Calculated properties

When CsBa2Br4Cl (I4/mcm) is calculated with r2SCAN+rVV10, the cell volume per atom is 35.4 Å^3/atom. When rhombohedral Bi2HgTe4 (R-3m, #166) is calculated with optB88-vdW, the calculated energy band gap is 0.00 eV. We ran PBEsol on hexagonal BaNi2Si (P6_3/mmc, #194) and found that its electrical resistivity of a square nanowire 8 nm wide at 300 K is 21.5 μΩ cm. When Cs2PdI4Br2 (Imm2) is calculated with r2SCAN+rVV10, the conduction-band density of states effective mass is 0.439 m₀, the m*_e along the lightest axis is 0.071 m₀, the maximum directional electron effective mass is 1.309 m₀, the vertical energy gap from the conduction band edge to the next band up is 0.90 eV, the valence-band DOS effective mass is 1.654 m₀ and the smallest principal effective mass of holes is 1.088 m₀. When Cs2ZrCl6 (Fm-3m) is calculated with HSE06, the calculated energy band gap is 5.00 eV. Measurements on Cs2ZrCl6 (Fm-3m) find an optical gap of 4.77 eV (nanostructure, UV-visible absorption onset). When orthorhombic Mo2OsB2 (Pnnm, #58) is calculated with PBEsol, the average linear CTE at 300 K from full quasi-harmonic PBEsol calculations is 6.5 ppm/K and the proportion of the positive thermal expansion contribution cancelled by negative-Grüneisen phonons at 300 K in PBEsol is 0.0 %. We ran r2SCAN+rVV10 on Bi3SICl2 (C2/m) and found that its net magnetic moment μ is 0.00 Bohr magnetons per atom. We ran HSE06 on trigonal GaTeI (P-3m1, #164) and found that its calculated energy band gap is 1.60 eV.